When an isolated sheet of WSeTe (+1.2% equibiaxial in-plane strain) is calculated with rev-vdW-DF2, the lowest optical-branch frequency at the BZ center (negative for an imaginary mode) is 134.6 1/cm. We ran LDA on MgHgZn3S5 in R3m and found that its harmonic mean of the directional hole effective masses is 0.463 m₀. When TiNbO4 in P2_1/c is calculated with revTPSS, the magnetization M is 0.15 Bohr magnetons per atom. We ran PBE on Hf3FePd2Ga3 in P-6 and found that its largest on-site spin moment is 0.330 Bohr magnetons. When calcium thiogallate in Cccm (uniaxial strain ε = -1.5% along [100]) is calculated with PET-OMAD-S (machine-learned potential), the volume is 21.2 A^3/atom. In the lab, unstrained CaGa2S4 (P21/c) shows a volume of 22.55 Å³/atom (270 K, diffraction). We ran r²SCAN on SrTiO3 in Amm2 (-3% uniaxial strain along [001]) and found that its strain energy per atom is 10.74 meV/atom and its axial stress under uniaxial loading (tensile positive) is -9.499 GPa. We ran PET-MAD-S 1.6+D3(BJ) (machine-learned potential) on AlB5N6 in P-62m (+3% uniaxial strain along [1-100]) and found that its volume is 9.7 A^3/atom. When In6NP3Sb2 in P3m1 is calculated with MACE-MPA-0 (machine-learned potential), the volume is 27.5 A^3/atom. We ran Tersoff (force field) on hexagonal-diamond germanium in P6_3/mmc (+3.6% biaxial strain parallel to (10-10)) and found that its strain energy per atom is 29.57 meV/atom and its direction-averaged in-plane stress σip (positive for tension) is 5.476 GPa. We ran PBE on Li2CdSiS4 in I-4 (uniaxial strain ε = -3% along [001]) and found that its lowest optical-branch frequency at the BZ center (negative for an imaginary mode) is 88.06 1/cm and its one-third of the trace of the high-frequency dielectric tensor is 4.627. We ran LDA on Si7C3Ge4 in Imm2 (at p = 5 GPa) and found that its calculated band gap Eg is 0.00 eV. We ran r²SCAN on Cd3MgZn2O6 in P31m (uniaxially strained by +1% along [11-20], zero transverse strain) (remark: without LO-TO splitting) and found that its maximum zone-center phonon frequency (no LO-TO splitting) is 549 1/cm. When YIn3Te4 in I422 is calculated with PBE, the mean density of states in a window of roughly ±0.2 eV centred on EF is 0.438 states/eV per atom. When Hf2ZrTi2N5 in R3m (-0.75% biaxial strain parallel to (0001)) is calculated with LDA, the volume is 10.3 A^3/atom. When SnSiGe2 in R3m (uniaxial strain ε = -2.4% along [0001]) is calculated with PBEsol, the length of lattice vector a is 4.138 Å, the unit cell dimension c is 39.57 Å, the mass density is 4.960 g cm⁻³, the ⟨dNN⟩ is 2.459 Å, the distance from tin to the closest atom in its first coordination shell is 2.566 Å and the longest Sn–X distance (X = first-shell neighbor) is 2.614 Å. We ran MACE-MPA-0 (machine-learned potential) on Mo6GaAl in Pm-3 and found that its G_VRH is 105.1 GPa, its isotropic Young's modulus in the Voigt–Reuss–Hill (VRH) scheme is 279.3 GPa, its C11 is 459.0 GPa, its C12 is 178.6 GPa, its C44 is 86.53 GPa and its Voigt-Reuss-Hill Poisson ratio ν_VRH is 0.329.